Simulation summary

formula	space group	system	method	result	experimental value
Ta2NbN3	P-62m	at 4 GPa	DFT (PBEsol)	length of lattice vector a 5.164 Å; lattice constant c 2.883 Å; density ρ 12.39 g/cc; mean nearest-neighbour distance 2.074 Å	-
MgO (magnesium oxide)	-	-	DFT (PBE)	length of lattice vector a 4.254 Å; density ρ 3.479 g/cc; mean nearest-neighbour distance 2.127 Å; d_min(Mg–any atom) 2.127 Å	a = 4.212 Å (fcc, 298 K), density 3.581 g/cm³ (halite structure, calculated from X-ray cell)
CuInW2O8	C2/c	biaxially strained by +0.5% in the (001) plane	DFT (PBEsol)	length of lattice vector a 9.592 Å; b-axis lattice constant 11.69 Å; lattice constant c 4.959 Å; density ρ 8.051 g/cc; mean nearest-neighbour distance 1.899 Å; distance from copper to the closest atom in its first coordination shell 2.034 Å	CuInW2O8 (C2/c): a = 9.658, b = 11.65, c = 4.986 Å (X-ray diffraction, on the paper's own axes)
ordered Cd0.25Zn0.75O	Cm	-	DFT (PBE)	length of lattice vector a 12.38 Å; b-axis lattice constant 3.364 Å; lattice constant c 5.860 Å; density ρ 5.734 g/cc; mean nearest-neighbour distance 2.026 Å; lattice parameter β (conventional cell) 117.8 °	-
GdY2N3	P-3m1	-	DFT (PBEsol)	length of lattice vector a 3.449 Å; lattice constant c 8.452 Å; density ρ 7.190 g/cc; mean nearest-neighbour distance 2.436 Å	-
Hf2NbVO8	Cmm2	-1% uniaxial deformation along [100]	DFT (PBEsol)	length of lattice vector a 6.610 Å; b-axis lattice constant 6.713 Å; lattice constant c 6.233 Å; density ρ 7.551 g/cc; mean nearest-neighbour distance 1.992 Å; distance from oxygen to the closest atom in its first coordination shell 1.939 Å	-
BAl3As4	Amm2	ordered, space group Pm	DFT (PBEsol)	length of lattice vector a 3.842 Å; b-axis lattice constant 7.747 Å; lattice constant c 11.02 Å; density ρ 3.962 g/cc; mean nearest-neighbour distance 2.276 Å	-
K2Pb2Si2O7	P-3	-	DFT (PBE)	length of lattice vector a 5.739 Å; lattice constant c 7.841 Å; density ρ 4.906 g/cc; mean nearest-neighbour distance 1.926 Å	a = 5.63, c = 7.59 Å (powder, X-ray diffraction)
Cu2PbSnS5	P3m1	at 0.5 GPa	rev-vdW-DF2	length of lattice vector a 3.705 Å; lattice constant c 14.55 Å; density ρ 5.889 g/cc; mean nearest-neighbour distance 2.532 Å; distance from tin to the closest atom in its first coordination shell 2.583 Å; maximum first-shell Sn–neighbour separation r_max 2.760 Å	-
Ti5CoSb3	P63/mcm	-	DFT (PBE)	length of lattice vector a 8.186 Å; lattice constant c 5.452 Å	-
PbGeTi2O6	P4/mmm	-	DFT (PBEsol)	length of lattice vector a 3.882 Å; lattice constant c 7.755 Å; density ρ 6.699 g/cc; mean nearest-neighbour distance 2.088 Å; distance from lead to the closest atom in its first coordination shell 2.745 Å; maximum first-shell Pb–neighbour separation r_max 2.792 Å	-
Eu6Ir6P17	I-43m	-	PBE+U	length of lattice vector a 10.55 Å	-